Calculated properties

| crystal | space group | case | theory | remark | highest phonon wavenumber at q = 0 (without LO–TO splitting) [1/cm] | measured |
|---|---|---|---|---|---|---|
| monoclinic Mo<sub>3</sub>Ni<sub>2</sub> | C2/m | - | DFT-HSE06 | without LO-TO splitting | 275 | - |
| hexagonal zinc telluride (ZnTe) | P6<sub>3</sub>mc | - | DFT-HSE06 | without LO-TO splitting | 200 | ZnTe (zinc blende, F-43m): highest zone-centre phonon = 177 cm⁻¹ (single crystal, 300 K, off-resonance Raman) |
| trigonal C<sub>2</sub>Hf<sub>3</sub>N | P-3m1 | under +3.6% shear between [0001] and [1-100] | SevenNet-0 (machine-learned potential) | without LO-TO splitting | 603 | - |
| monoclinic tetrafluoroethene (C<sub>2</sub>F<sub>4</sub>) | P2<sub>1</sub>/c | P = 4 GPa | rVV10 | without LO-TO splitting | 1856 | - |